Calculated properties

| compound | space group | system | measured | method | remark | result |
|---|---|---|---|---|---|---|
| Al₃ZnEu₂ | #166 | - | - | LDA | - | max. atomic spin moment ms 6.679 Bohr magnetons |
| CoBr₂ | - | atomically thin sheet, cell parameters taken from CoCl₂ | - | r²SCAN | - | max. atomic spin moment ms 2.566 Bohr magnetons |
| ScV6Sn6 | P6/mmm | - | - | GGA-PBE | - | max. atomic spin moment ms 0.000 Bohr magnetons |
| KCoSn3O8 | Cm | - | - | PBE+U | - | max. atomic spin moment ms 0.000 Bohr magnetons |
| K4CrPtF12 | R-3m | - | - | HSE | - | max. atomic spin moment ms 1.730 Bohr magnetons |
| NiBrI | #160 | -1.5% (0001) biaxial strain | - | PBE+D3(BJ) | - | max. atomic spin moment ms 1.250 Bohr magnetons; E_strained − E_unstrained 3.585 meV/atom; mean in-plane stress σ∥ (positive = tensile) -1.533 GPa |
| Pb₃PtCo₂Hf₃ | #174 | - | - | GGA-PBE | - | max. atomic spin moment ms 0.000 Bohr magnetons |
| CuZnCrF6 | P-31c | - | - | r²SCAN | - | max. atomic spin moment ms 2.950 Bohr magnetons |
| Sn₆Co₆Eu | #191 | - | - | PBE+U | - | max. atomic spin moment ms 6.710 Bohr magnetons |
| Cr₆K₂O₁₃ | #12 | - | - | r²SCAN | - | max. atomic spin moment ms 2.350 Bohr magnetons |
| MnK₂Si₂O₆ | #20 | - | - | PBE+U | - | max. atomic spin moment ms 4.570 Bohr magnetons |
| WTi2ReS8 | P-6m2 | - | - | LDA | - | max. atomic spin moment ms 0.000 Bohr magnetons |
| NiKRb₂O₃ | #14 | - | - | r²SCAN | - | max. atomic spin moment ms 1.830 Bohr magnetons |
| Ru₁₀CrHf₅B₄ | #83 | - | - | GGA-PBE | - | max. atomic spin moment ms 0.010 Bohr magnetons |
| MnPS₃ | #12 | +2% (001) biaxial strain | unstrained MnPS3 (C2/m): ordered moment 4.43 μB (for Mn, by neutron diffraction) | rev-vdW-DF2 | - | max. atomic spin moment ms 4.192 Bohr magnetons; E_strained − E_unstrained 6.022 meV/atom; mean in-plane stress σ∥ (positive = tensile) 2.468 GPa |
| Ni₇Hg₃Ba₂O₁₄ | #12 | - | - | r²SCAN | - | max. atomic spin moment ms 0.880 Bohr magnetons |
| Cd₂Eu₂As₃ | #12 | - | - | PBE+U | - | max. atomic spin moment ms 6.740 Bohr magnetons |
| ordered MnS₀.₅Te₀.₅ | #6 | +1.5% uniaxial deformation along [100] | - | r2SCAN+rVV10 | - | max. atomic spin moment ms 4.085 Bohr magnetons |
| spinel MnFe2O4 | Fd-3m | - | ordered moment 4.6 μB (spinel, for Mn, 4.2 K, tetrahedral A-site average, about 81% Mn, rest Fe, neutron diffraction) | GGA-PBE | - | max. atomic spin moment ms 3.772 Bohr magnetons |
| BaSr2MnO5 | I4/mcm | - | - | PBE+U | - | max. atomic spin moment ms 2.880 Bohr magnetons |
| Cr₂Cs₆O₇ | #14 | - | - | r²SCAN | - | max. atomic spin moment ms 1.800 Bohr magnetons |
| ReMn₂FeO₆ | #14 | - | ordered moment 4.86 μB (for Fe, 1.5 K, neutron powder diffraction) | PBE+U | - | max. atomic spin moment ms 4.590 Bohr magnetons |
| NiLu₂B₂ | #127 | - | - | GGA-PBE | - | max. atomic spin moment ms 0.000 Bohr magnetons |
| MnCr₃P₄O₁₆ | #6 | - | - | r²SCAN | - | max. atomic spin moment ms 3.790 Bohr magnetons |
| Mn₈KO₁₃ | #148 | - | - | r²SCAN | - | max. atomic spin moment ms 3.870 Bohr magnetons |
| InNdLi₂ | #225 | - | - | GGA-PBEsol | not the ground state | max. atomic spin moment ms 3.373 Bohr magnetons |
| SnGeRhVTe₆ | - | atomically thin sheet | - | GGA-PBE | - | max. atomic spin moment ms 1.786 Bohr magnetons |
| FeNaO₂ | #12 | +2% uniaxial deformation along [001], cell otherwise fixed | unstrained FeNaO2 (β, Pna21): ordered moment 4.2 μB (for Fe, 290 K) | GGA-PBEsol | - | max. atomic spin moment ms 3.657 Bohr magnetons; E_strained − E_unstrained 2.068 meV/atom; σ (uniaxial, tension positive) 3.496 GPa |
| AgAu₃Mn₄O₁₂ | #204 | - | - | PBE+U | - | max. atomic spin moment ms 3.900 Bohr magnetons |
| V₂NdCaO₅ | #123 | cell parameters taken from BaNdV₂O₅ | - | GGA-PBEsol | - | max. atomic spin moment ms 3.017 Bohr magnetons |
| GdRh4In2Ge4 | I-42m | - | - | PBE+U | - | max. atomic spin moment ms 6.920 Bohr magnetons |
| VSSe | - | atomically thin sheet | - | PW91 | - | max. atomic spin moment ms 0.894 Bohr magnetons |